We ran RPBE on Sc2InN3 (space group Immm) (+1.2% biaxial strain in the (001) plane) and found that its calculated band gap Eg is 1.16 eV.

When LiNbO3 (space group C2/m) is calculated with PBEsol, the structural energy difference relative to the R-3c form is 23.01 meV atom⁻¹.

We ran r²SCAN on Ge3Pb (space group #186) and found that its density of states within about 0.2 eV of the Fermi energy is 0.135 states/eV per atom.

We ran r²SCAN on BGa2InN4 (space group #6) and found that its calculated smallest valence-to-conduction band gap at the same k-point is 1.667 eV.

We ran PBEsol on a sheet of SnHgSeTe (+1.5% biaxial strain in its plane) and found that its calculated band gap Eg is 0.24 eV.

We ran PBE+U on Ba4CrNaO6 (space group #63) and found that its maximum site-projected spin moment is 2.840 μB.

We ran PBE on Cr2O6V (space group #65) and found that its density of states within about 0.4 eV of the Fermi energy is 0.360 states/eV per atom, its spin polarization ratio near the Fermi energy is 92.89 % and its maximum site-projected spin moment is 2.202 μB.

We ran rigid-ion Morse (force field) on Ba3O9SnTi2 (space group #123) and found that its GH is 90.74 GPa, its Young's modulus (Voigt–Reuss–Hill average) is 228.8 GPa, its stiffness matrix element C11 is 240.1 GPa, its stiffness matrix element C12 is 115.4 GPa, its stiffness matrix element C13 is 119.2 GPa and its stiffness matrix element C33 is 246.1 GPa.

We ran SevenNet-0 (machine-learned potential) on F2INa (space group #166) and found that its V/N is 22.6 A^3/atom.

When Co2Ga10OsSc2 (space group #127) is calculated with PBE, the V/N is 15.7 A^3/atom.

When Gd3Cu2Ga7 (space group R-3m) is calculated with PBE+U, the unit-cell edge length a is 5.513 Å and the cell length c is 25.39 Å.

We ran LDA on Pt3Ni3Sn2 (space group P-4m2) (remark: doubtful) and found that its density of states within about 0.2 eV of the Fermi energy is 0.385 states/eV per atom.

We ran r2SCAN+rVV10 on ordered WS0.5Se1.5 (space group #11) and found that its E_f is -0.69 eV/atom.

When BaLaMnO4 (space group #39) is calculated with PBE+U, the magnetic moment per atom is 0.57 μB per atom.

We ran rigid-ion Morse (force field) on ordered Mg0.5Zn0.5O (space group #115) (-1.2% biaxial strain in the (100) plane) and found that its E(ε) − E(0) is 2.116 meV atom⁻¹ and its average of the two in-plane principal stresses (tension taken as positive) is -2.345 GPa.

We ran HSEsol on La4NiOS6 (space group #186) and found that its maximum site-projected spin moment is 1.533 μB.

When AsBaClMg (space group #129) is calculated with RPBE (remark: without LO-TO splitting), the highest Γ-point phonon frequency is 303 cm^-1.

When NbO9Pb3Zr2 (space group #65) (at 12 GPa) is calculated with PBEsol, the V/N is 13.1 A^3/atom.

When C2PbSn (space group #156) is calculated with PET-MAD-S 1.6 (machine-learned potential), the GH is 72.20 GPa, the Young's modulus (Voigt–Reuss–Hill average) is 172.0 GPa, the stiffness matrix element C11 is 201.3 GPa, the stiffness matrix element C12 is 57.59 GPa, the stiffness matrix element C13 is 23.98 GPa and the stiffness matrix element C33 is 221.0 GPa.

When AlGaO3 (space group #8) (-2% biaxial strain in the (001) plane) is calculated with PBEsol, the calculated smallest valence-to-conduction band gap at the same k-point is 3.515 eV. Measurements on AlGaO3 (alloy, R-3c) find a band gap of 6.45 eV (film, XPS energy-loss onset).

When K2NiF6 (space group Fm-3m) is calculated with PBE, the calculated band gap Eg is 1.68 eV.

When ordered Sn0.25Ge0.375Si0.375 (space group #156) is calculated with HSE06, the calculated band gap Eg is 0.00 eV.

When ordered Ge0.375Si0.625 (space group #38) (+1% biaxial strain in the (100) plane) is calculated with SevenNet-0 (machine-learned potential) (remark: without LO-TO splitting), the highest Γ-point phonon frequency is 379 cm^-1.

We ran PBEsol on AgF6PdRb2 (space group #139) (-1% uniaxial strain along [001]) and found that its V/N is 16.1 A^3/atom.

When Sc4Ru2InAl (space group Pmmm) is calculated with PET-OMat-S (machine-learned potential), the GH is 51.66 GPa and the Young's modulus (Voigt–Reuss–Hill average) is 131.7 GPa.

When Ba2CaV3O9 (space group C2/m) is calculated with PBE+U, the magnetic moment per atom is 0.20 μB per atom.

We ran rev-vdW-DF2 on ordered ReSe0.5Te1.5 (space group #156) and found that its density of states within about 0.2 eV of the Fermi energy is 0.976 states/eV per atom, its spin polarization ratio near the Fermi energy is 8.17 % and its maximum site-projected spin moment is 0.386 μB.

We ran PBEsol on tetragonal O3PbTi (space group #99) (+1% biaxial strain in the (001) plane) (remark: doubtful) and found that its cell length c is 4.092 Å and its out-of-plane strain ε⊥ for the (001) orientation is -2.346 %. In the lab, unstrained O3PbTi (tetragonal perovskite, P4mm) shows a = 3.902, c = 4.143 Å.

When B4Fe2PtRh (space group #6) is calculated with MACE-MPA-0 (machine-learned potential), the E_f is -0.18 eV/atom.

When BaTaSbO6 (space group F-43m) (on the lattice of SrTaSbO6) is calculated with HSE06@PBE, the calculated smallest valence-to-conduction band gap at the same k-point is 4.933 eV.

We ran optB88-vdW on hexagonal CdSe (-3% uniaxial strain along [0001]) and found that its lowest ω_opt(Γ) (< 0 if imaginary) is 31.79 cm^-1.

We ran PBEsol on CoRuCuAl (space group I-4m2) and found that its density of states within about 0.2 eV of the Fermi energy is 0.996 states/eV per atom, its average band velocity magnitude at EF is 2.256 10⁵ m/s, its spin polarization ratio near the Fermi energy is -18.79 % and its maximum site-projected spin moment is 1.228 μB.